Simulation summary

Task: estimate the DFT (PBE) result for AlB2-type holmium diboride.
Answer: calculated band gap 0.00 eV

Q: What does DFT (PBEsol) give for Cl4 Cs6 O1 (R-3c, rhombohedral) (+1.6% strain along the [11-20] axis, no transverse cell relaxation)?
A: The calculated band gap is 2.23 eV.

Q: What does PBE0 give for rock salt barium monoselenide (Fm-3m, cubic) (+3.6% strain along the [111] axis, no transverse cell relaxation)?
A: The calculated band gap is 3.54 eV.
As measured, unstrained BaSe (Fm-3m) has a band gap of 3.58 eV.

Task: estimate the DFT (r2SCAN) result for Al1 As2 Sc1 (P3m1, trigonal) (4 GPa).
Answer: calculated band gap 1.80 eV

Q: What does DFT (PBEsol) give for Al2 Pd1 (Fm-3m, cubic)?
A: The calculated band gap is 0.00 eV.

Task: estimate the DFT (PBEsol) result for Li2Sb2O3Te3 (R3) (-3% uniaxial strain along [0001], other dimensions held).
Answer: calculated band gap 0.00 eV

Task: estimate the RPBE result for cementite (triiron carbide) (Pnma, orthorhombic).
Answer: calculated band gap 0.00 eV
In the lab, it shows a band gap of 0 eV (a metal, no gap).

Q: What does DFT (PBE) give for Nb1 Si4 Ti1 Zr2 (Pmmm, orthorhombic) (under biaxial strain of +2.4% in the (001) plane)?
A: The calculated band gap is 0.00 eV.